We ran vdW-DF-cx on CsCl-type TlBr in Pm-3m and found that its longitudinal sound speed cl is 2.34 km s⁻¹, its transverse sound velocity is 1.24 km s⁻¹ and its Debye temperature is 133 K. In experiments on TlBr (Pm-3m), the longitudinal speed of sound is 2.142 km/s (CsCl type, single crystal, 298 K, Hill average of single-crystal constants, ultrasonic pulse), the transverse speed of sound is 1.096 km/s (CsCl type, single crystal, 298 K, Hill average of single-crystal constants, ultrasonic pulse) and the Debye temperature is 114 K (from elastic constants).
We ran r2SCAN+rVV10 on spinel MnCr2S4 in Fd-3m and found that its longitudinal sound speed cl is 6.11 km s⁻¹, its transverse sound velocity is 3.12 km s⁻¹ and its Debye temperature is 394 K.
We ran rev-vdW-DF2 on D019 Mg3Cd and found that its longitudinal sound speed cl is 4.34 km s⁻¹, its transverse sound velocity is 2.35 km s⁻¹ and its Debye temperature is 281 K. As measured, it has a Debye temperature of 290 K.
We ran PBEsol on rock salt EuTe and found that its longitudinal sound speed cl is 3.23 km s⁻¹, its transverse sound velocity is 1.93 km s⁻¹ and its Debye temperature is 191 K. Measurements on it find a Debye temperature of 134 K (NaCl type, diffraction, from X-ray Debye-Waller factors).
We ran BLYP on hexagonal close-packed Re and found that its longitudinal sound speed cl is 5.12 km s⁻¹, its transverse sound velocity is 2.73 km s⁻¹ and its Debye temperature is 364 K. Experimentally, Re (P63/mmc) has a longitudinal speed of sound of 5.33 km/s (ultrasonic), a transverse speed of sound of 2930 m/s (hcp) and a Debye temperature of 416 K (low temperature).
When sanmartinite (ZnWO4) is calculated with PBEsol, the longitudinal sound speed cl is 5.37 km s⁻¹, the transverse sound velocity is 2.62 km s⁻¹ and the Debye temperature is 391 K.
We ran rev-vdW-DF2 on chalcopyrite CuFeS2 and found that its longitudinal sound speed cl is 4.94 km s⁻¹, its transverse sound velocity is 2.23 km s⁻¹ and its Debye temperature is 286 K. Experiment gives it a longitudinal speed of sound of 4.72 km/s (tetragonal chalcopyrite, ceramic, 300 K, ultrasonic 5 MHz transducer), a transverse speed of sound of 2.536 km/s (tetragonal chalcopyrite, ceramic, 300 K, ultrasonic 5 MHz transducer) and a Debye temperature of 294 K (chalcopyrite).
When wurtzite ZnO is calculated with rVV10, the longitudinal sound speed cl is 5.83 km s⁻¹, the transverse sound velocity is 2.72 km s⁻¹ and the Debye temperature is 393 K. In experiments on it, the longitudinal speed of sound is 6400 m/s (hexagonal, point group 6mm, single crystal, extensional mode), the transverse speed of sound is 2.84 km/s (Voigt-Reuss-Hill average of measured elastic constants) and the Debye temperature is 416 K (wurtzite, calorimetric, low-temperature limit).
We ran r2SCAN+rVV10 on epsilon-FeSi and found that its longitudinal sound speed cl is 7.76 km s⁻¹, its transverse sound velocity is 4.64 km s⁻¹ and its Debye temperature is 689 K. Experiment gives it a Debye temperature of 680 K (B20, from elastic constants).
When EuIr2Si2 in I4/mmm is calculated with RPBE, the longitudinal sound speed cl is 4.75 km s⁻¹, the transverse sound velocity is 2.88 km s⁻¹ and the Debye temperature is 363 K. When it is measured, the Debye temperature is 270 K (single crystal, calorimetric, low-temperature specific heat).
We ran vdW-DF2 on C40 VSi2 and found that its longitudinal sound speed cl is 8.38 km s⁻¹, its transverse sound velocity is 5.37 km s⁻¹ and its Debye temperature is 738 K. Experiment gives VSi2 (P6422) a longitudinal speed of sound of 8.757 km/s (ultrasonic), a transverse speed of sound of 5.535 km/s (ultrasonic) and a Debye temperature of 660 K (calorimetric, low-temperature specific heat).
When hcp Cd is calculated with OFR2, the longitudinal sound speed cl is 3.12 km s⁻¹, the transverse sound velocity is 1.66 km s⁻¹ and the Debye temperature is 190 K. As measured, Cd (P63/mmc) has a longitudinal speed of sound of 2.78 km/s (bulk (plate) velocity), a transverse speed of sound of 1.5 km/s (polycrystal, 293 K) and a Debye temperature of 209 K (low-temperature value).
When C15 HfZn2 in Fd-3m is calculated with LDA, the longitudinal sound speed cl is 4.49 km s⁻¹, the transverse sound velocity is 2.46 km s⁻¹ and the Debye temperature is 330 K. Experimentally, it has a Debye temperature of 289 K (cubic Laves, MgCu2 type, calorimetric, low-temperature heat capacity).
When face-centered cubic Al is calculated with RPBE, the longitudinal sound speed cl is 6.56 km s⁻¹, the transverse sound velocity is 3.30 km s⁻¹ and the Debye temperature is 430 K. Measurements on it find a longitudinal speed of sound of 6320 m/s (acoustic wave velocities), a transverse speed of sound of 3100 m/s, or 3.1 km/s (fcc, 293 K) and a Debye temperature of 398 K (calorimetric, fitted to heat capacity curve).
We ran r2SCAN+D4 on Pt in No. 225 and found that its longitudinal sound speed cl is 4.06 km s⁻¹, its transverse sound velocity is 1.58 km s⁻¹ and its Debye temperature is 215 K. Experiment gives it a longitudinal speed of sound of 3.96 km/s (polycrystal, 293 K), a transverse speed of sound of 1.67 km/s (polycrystal, 293 K) and a Debye temperature of 230 K (fcc).
When KTaO3 in Pm-3m is calculated with r2SCAN+rVV10, the longitudinal sound speed cl is 7.50 km s⁻¹, the transverse sound velocity is 4.41 km s⁻¹ and the Debye temperature is 620 K. In the lab, it shows a Debye temperature of 594 K (cubic perovskite, from elastic constants).
We ran BEEF-vdW on Tl in No. 194 and found that its longitudinal sound speed cl is 1.71 km s⁻¹, its transverse sound velocity is 0.731 km s⁻¹ and its Debye temperature is 74.8 K. In the lab, it shows a longitudinal speed of sound of 1630 m/s (293 K), a transverse speed of sound of 480 m/s and a Debye temperature of 79 K (hcp).
When RuIn3 in P42/mnm is calculated with optB88-vdW, the longitudinal sound speed cl is 4.27 km s⁻¹, the transverse sound velocity is 2.42 km s⁻¹ and the Debye temperature is 280 K. Experiment gives it a Debye temperature of 258 K (single crystal, calorimetric, specific heat).
When berthierite (FeSb2S4) is calculated with r2SCAN+D3 (remark: D3 may have made this false), the longitudinal sound speed cl is 3.98 km s⁻¹, the transverse sound velocity is 2.32 km s⁻¹ and the Debye temperature is 271 K. In experiments on FeSb2S4 (Pnma), the Debye temperature is 247 K (orthorhombic berthierite, ceramic, calorimetric, heat capacity below 6 K).
When tetragonal TlSe is calculated with AM05, the longitudinal sound speed cl is 2.14 km s⁻¹, the transverse sound velocity is 1.15 km s⁻¹ and the Debye temperature is 124 K. As measured, it has a Debye temperature of 180 K (tetragonal).
When Rh in No. 225 is calculated with LAK, the longitudinal sound speed cl is 5.81 km s⁻¹, the transverse sound velocity is 3.33 km s⁻¹ and the Debye temperature is 450 K. Experiment gives it a longitudinal speed of sound of 6 km/s, a transverse speed of sound of 3470 m/s, or 3.47 km/s and a Debye temperature of 528.6 K (polycrystal, calorimetric, adiabatic calorimetry at 1.4-4.2 K).
When AlB2-type MnB2 is calculated with LAK, the longitudinal sound speed cl is 8.91 km s⁻¹, the transverse sound velocity is 5.70 km s⁻¹ and the Debye temperature is 909 K. Experiment gives it a Debye temperature of 632 K (calorimetric, low-temperature specific heat).
We ran RPBE on CeCo3B2 in P6/mmm and found that its longitudinal sound speed cl is 6.44 km s⁻¹, its transverse sound velocity is 3.63 km s⁻¹ and its Debye temperature is 535 K. In the lab, it shows a Debye temperature of 505 K (calorimetric, T^3 term of low-temperature specific heat).
We ran vdW-DF2 on fluorite CdF2 and found that its longitudinal sound speed cl is 4.66 km s⁻¹, its transverse sound velocity is 2.13 km s⁻¹ and its Debye temperature is 287 K. As measured, CdF2 (Fm-3m) has a longitudinal speed of sound of 4.829 km/s (fluorite, 295 K, Hill average of single-crystal constants, ultrasonic pulse), a transverse speed of sound of 2.274 km/s (fluorite, 295 K, Hill average of single-crystal constants, ultrasonic pulse) and a Debye temperature of 321.9 K (fluorite, 295 K, from elastic constants, Hill average of single-crystal constants, ultrasonic pulse).
When Fe2As in No. 129 is calculated with PBE, the longitudinal sound speed cl is 4.80 km s⁻¹, the transverse sound velocity is 2.04 km s⁻¹ and the Debye temperature is 291 K. Experimentally, it has a Debye temperature of 296 K (polycrystal, calorimetric, low-temperature specific heat).
We ran PBE on bcc Cr and found that its longitudinal sound speed cl is 6.96 km s⁻¹, its transverse sound velocity is 4.16 km s⁻¹ and its Debye temperature is 597 K. Experimentally, it has a longitudinal speed of sound of 6.65 km/s (isotropic), a transverse speed of sound of 4005 m/s (293 K) and a Debye temperature of 630 K (calorimetric, low-temperature limit).
We ran vdW-DF3-opt2 on YCo3B2 in No. 191 and found that its longitudinal sound speed cl is 7.22 km s⁻¹, its transverse sound velocity is 4.15 km s⁻¹ and its Debye temperature is 622 K. In the lab, YCo3B2 (P6/mmm) shows a Debye temperature of 573 K (calorimetric, specific heat).
We ran RPBE on half-Heusler TiCoSb in F-43m and found that its longitudinal sound speed cl is 5.62 km s⁻¹, its transverse sound velocity is 3.17 km s⁻¹ and its Debye temperature is 404 K. In the lab, it shows a longitudinal speed of sound of 5.691 km/s (half-Heusler, ceramic), a transverse speed of sound of 3.237 km/s and a Debye temperature of 416 K (polycrystal, from elastic constants, from speeds of sound).
We ran SCAN on α-Hf and found that its longitudinal sound speed cl is 3.67 km s⁻¹, its transverse sound velocity is 1.98 km s⁻¹ and its Debye temperature is 236 K. Measurements on Hf (P63/mmc) find a longitudinal speed of sound of 3671 m/s (hcp, 293 K), a transverse speed of sound of 2 km/s (hcp) and a Debye temperature of 252 K (low-temperature value).
When A15 V3Ga in Pm-3n is calculated with rev-vdW-DF2, the longitudinal sound speed cl is 5.36 km s⁻¹, the transverse sound velocity is 1.49 km s⁻¹ and the Debye temperature is 213 K. Experimentally, it has a Debye temperature of 302 K (calorimetric).
When CrB-type NbB in No. 63 is calculated with BLYP, the longitudinal sound speed cl is 8.04 km s⁻¹, the transverse sound velocity is 4.87 km s⁻¹ and the Debye temperature is 702 K. In experiments on NbB (Cmcm), the Debye temperature is 566 K (0 K).
When B1 RbI is calculated with revTPSS, the longitudinal sound speed cl is 2.13 km s⁻¹, the transverse sound velocity is 1.19 km s⁻¹ and the Debye temperature is 101 K. In experiments on it, the longitudinal speed of sound is 2.25 km/s (at 298 K), the transverse speed of sound is 1.2 km/s (at 298 K) and the Debye temperature is 107.8 K (NaCl structure, from elastic constants, near 0 K).